half-Heusler NbRuSb: theory against experiment

Lattice constant a
- experiment: 6.137 Å (experimental value quoted from Evers et al.)
- calculated, GGA-PBEsol: 6.122 Å
- calculated, r²SCAN: 6.162 Å
- calculated, GGA-PBE: 6.179 Å